Q: What does DFT-PBEsol give for Sc₃S₂ (space group #167) (remark: without LO-TO splitting)?
A: The highest phonon wavenumber at q = 0 (without LO–TO splitting) is 381 cm-1.

Task: estimate the r2SCAN+D3(BJ)-ATM result for Au_Cd (site 1 of 2) in Cd₂HgSe₃ (space group #146) (1 in 8) (remark: doubtful).
Answer: net magnetic moment of the simulation cell (spin only) 0.481 Bohr magnetons and maximum site-projected spin moment 0.104 Bohr magnetons

Q: What does mBEEF give for the (11-20) surface of SrNiSi2 (space group R3m) (5.8 Å film)?
A: The work function Φ is 3.4 eV.

Task: estimate the DFT (LDA) result for a neutral Nb vacancy (site 2 of 3) in Nb4WCr3N4 (space group Amm2) (24-atom cell).
Answer: near-Fermi-level density of states (DOS, window half-width ≈ 0.4 eV) 0.451 states/eV per atom

Q: What does DFT-HSE06 give for L12 TiIr₃ (remark: doubtful: it includes the strain energy of another functional's geometry)?
A: The formation energy is -0.9 eV per atom.

Q: What does DFT-r2SCAN give for neutral Vac_Ni in Ta₂V₃Ni (space group #166) (24-atom cell, from the pure elements)?
A: The E_form is 3.2 eV.

Task: estimate the DFT-r2SCAN result for neutral V_S in Ga₂SSe₂ (space group #9) (30-atom cell, from the pure elements).
Answer: E_form 1.8 eV

Q: What does DFT-r2SCAN give for the (11-20) facet of Sc₄PtAu₂Zn (space group #166) (7.0 Å film)?
A: The γ_surf is 1.3 J/m2.

Q: What does DFT (LDA) give for a neutral Mo vacancy (site 4 of 4) in TiMo7 (space group P4/mmm) (32-atom cell)?
A: The near-Fermi-level density of states (DOS, window half-width ≈ 0.4 eV) is 0.702 states/eV per atom.

Q: What does PBEsol+SOC give for NdTlS2 (space group R-3m)?
A: The near-Fermi-level density of states (DOS, window half-width ≈ 0.2 eV) is 1.450 states/eV per atom, the maximum site-projected spin moment is 2.867 Bohr magnetons and the largest orbital moment magnitude on any atom is 1.954 Bohr magnetons.

Task: estimate the PBEsol+SOC result for Ca_Y (17-fold site) in YSi₃ (space group #139) (1 in 8).
Answer: near-Fermi-level density of states (DOS, window half-width ≈ 0.4 eV) 0.355 states/eV per atom

Task: estimate the DFT-r2SCAN result for BaLaTe2 (space group R-3m).
Answer: a-axis length 4.723 Å, c lattice constant 23.82 Å, ρ 5.753 g/cc, mean NN distance 3.329 Å and minimum distance between any two atoms 3.283 Å

Q: What does r2SCAN+SOC give for a neutral Au vacancy in Ca3Mg2Au3 (space group P63/mcm) (32-atom cell, from the pure elements) (remark: doubtful: it includes the strain energy of another functional's geometry)?
A: The E_form is 1.8 eV.

Q: What does sX-LDA give for neutral V_Mg (next to 1 Cu, 2 Ir, 5 La and 4 Mg) in Mg₄La₂IrCu (space group #38) (24-atom cell)?
A: The near-Fermi-level density of states (DOS, window half-width ≈ 0.4 eV) is 0.576 states/eV per atom.

Task: estimate the DFT-r2SCAN result for the (001) surface of PdSnS (space group P213) (12.2 Å film).
Answer: γ_surf 0.7 J/m2

Task: estimate the HSEsol result for the (001) facet of SnSeTe (space group #62) (8.8 Å film) (remark: doubtful: it includes the strain energy of another functional's geometry).
Answer: γ_surf 0.2 J/m2

Measurements on TiCo3 (Pm-3m) find a = 3.614 Å (cubic).
Q: What does DFT-PBEsol give for L12 TiCo₃?
A: The a-axis length is 3.542 Å.

Task: estimate the r2SCAN+D3(BJ)-ATM result for a sheet of Y2O2BrI (space group P4mm) (2 layers).
Answer: calculated energy band gap 3.9 eV

Q: What does DFT-PBEsol give for a (100) film of RuB2 (about 10 Å thick)?
A: The work function Φ is 5.1 eV.

Q: What does SG4 give for TaNi₂Al₅ (space group #139)?
A: The near-Fermi-level density of states (DOS, window half-width ≈ 0.2 eV) is 0.288 states/eV per atom.

Task: estimate the HISS result for the (100) facet of Nb₆NiCu (space group #139) (6.9 Å film).
Answer: calculated energy band gap 0.0 eV

Q: What does DFT-r2SCAN give for Hf_Y in YPtSi (space group #62) (1 in 8)?
A: The near-Fermi-level density of states (DOS, window half-width ≈ 0.4 eV) is 0.352 states/eV per atom.

Q: What does DFT-r2SCAN give for Al_Ge (next to 4 Ir and 5 Ni) in IrNi₃Ge₂ (space group #26) (1 in 8)?
A: The substitutional energy is -0.9 eV.

Q: What does mBEEF give for CsHSe (space group #11)?
A: The hole effective mass (harmonic mean over directions) is 1.234 mₑ.

Task: estimate the SevenNet-l3i5 (machine-learned potential) result for WFe₂Ni (space group #119).
Answer: average volume per atom 12 Å^3/atom

Measurements on MgZn2O3 (alloy, P63mc) find a band gap of 3.99 eV (film, optical transmission).
Q: What does DFT-r2SCAN give for the (10-10) facet of MgZn₂O₃ (space group #164) (7.8 Å film)?
A: The calculated energy band gap is 1.3 eV.

Task: estimate the DFT-HSE06 result for the (110) surface of Hf2NiC (space group Cmcm) (6.5 Å film) (remark: doubtful: it includes the strain energy of another functional's geometry).
Answer: γ_surf 2.7 J/m2

Task: estimate the DFT-HSE06 result for Si_Cu in stannite-type Cu₂HgGeS₄ (10% Si).
Answer: calculated HOMO-LUMO gap 0.000 eV

Q: What does DFT-PBEsol give for Nb₄InC₂P (space group #187)?
A: The near-Fermi-level density of states (DOS, window half-width ≈ 0.4 eV) is 0.400 states/eV per atom.

Q: What does DFT-PBEsol give for Au₂Al (space group #69)?
A: The near-Fermi-level density of states (DOS, window half-width ≈ 0.4 eV) is 0.231 states/eV per atom.

Task: estimate the BEEF-vdW result for TiRuFeAl (space group #216).
Answer: calculated energy band gap 0.0 eV

Q: What does DFT-r2SCAN give for WCoPt2 (space group I4/mmm)?
A: The formation energy is -0.1 eV per atom.